Calculated properties

[HSE06] trigonal MgZn5O6 (P-3m1), pressurized to 3 GPa: calculated E_g (direct) = 3.215 eV
[HSE06] rhombohedral Zn3S2Se (R3m), +4.5% (0001) biaxial strain: calculated E_g (direct) = 2.644 eV
[TASK] LiAcPb2Se4 (I4/mmm): calculated E_g (direct) = 1.755 eV
[MN15-L] trigonal NaInSe2 (P-3m1): calculated E_g (direct) = 2.006 eV
[WC] monoclinic Li3TaO4 (C2/m): calculated E_g (direct) = 2.624 eV; vs experimental value: Li3TaO4 (alloy, Fm-3m): smallest direct gap = 4.95 eV (diffuse reflectance)
[HSEsol] Cd3Zn2Te5 (R3m), +1.5% uniaxial strain along [11-20]: calculated E_g (direct) = 1.557 eV, strain energy per atom = 1.075 meV atom⁻¹, applied uniaxial stress (σ > 0 for tension) = 0.731 GPa; vs experimental value: Zn0.40Cd0.60Te (alloy, F-43m): band gap = 1.84 eV (film, 4.5 K, exciton photoluminescence plus binding energy)
[B3LYP] tetragonal Si3Ge2Sn (I-4m2), ε_[001] = +1.2%, uniaxial: calculated E_g (direct) = 1.384 eV
[HSE06] trigonal HgBr2 (P3m1): calculated E_g (direct) = 2.424 eV; vs experimental value: HgBr2 (Cmc21): band gap = 3.6 eV
[PBEsol+U] rhombohedral Mg2HgZn2S5 (R3m): calculated E_g (direct) = 1.141 eV
[r²SCAN0] monoclinic PbSiS2Se2 (C2): calculated E_g (direct) = 2.239 eV
[OFR2] Li2MgSiSe4 (I-4): calculated E_g (direct) = 2.998 eV
[HSE06] BeZn3Te4 (P-43m): calculated E_g (direct) = 2.714 eV
[DSH] Ba2ScO3F (P4/nmm), on the lattice of Ba2YO3F: calculated E_g (direct) = 6.847 eV
[HSE06] CsKSb2SSe3 (P1): calculated E_g (direct) = 2.361 eV
[MVS] rhombohedral ScZnAlO4 (R3m): calculated E_g (direct) = 4.080 eV
[HSE06] trigonal Ge2SnS2Te (P3m1): calculated E_g (direct) = 0.830 eV
[LDA] trigonal MgCd2S2Te (P3m1), +4.5% (0001) biaxial strain: calculated E_g (direct) = 0.313 eV
[HSEsol] scheelite-type ScVO4 (I41/a): calculated E_g (direct) = 3.873 eV; vs experimental value: ScVO4 (I41/amd): optical gap = 3.49 eV (77 K, lowest band of the luminescence excitation spectrum)
[GW (G0W0 from HSE06)] tetragonal MgBe2ZnS4 (P-42m): calculated E_g (direct) = 4.941 eV
[HSE06] monoclinic BaAg2SnS2Te2 (C2): calculated E_g (direct) = 1.487 eV
[HISS+SOC] trigonal Sn4SSe7 (P3m1): calculated E_g (direct) = 1.440 eV
[HSE06] β-cristobalite SiO2 (I-42d), ε_[110] = +2%, uniaxial: calculated E_g (direct) = 7.597 eV; vs experimental value: unstrained SiO2 (P42/mnm): optical gap = 8.75 eV (single crystal, 290 K, optical absorption threshold)
[HSE06] M'-YTaO4 (P2/c), -0.5% biaxial strain in the (010) plane: calculated E_g (direct) = 6.143 eV; vs experimental value: unstrained YTaO4 (C2/c): band gap = 5.0 eV (transmittance)
[PBEsol0] tetragonal Li2GaBSe4 (I-4): calculated E_g (direct) = 4.024 eV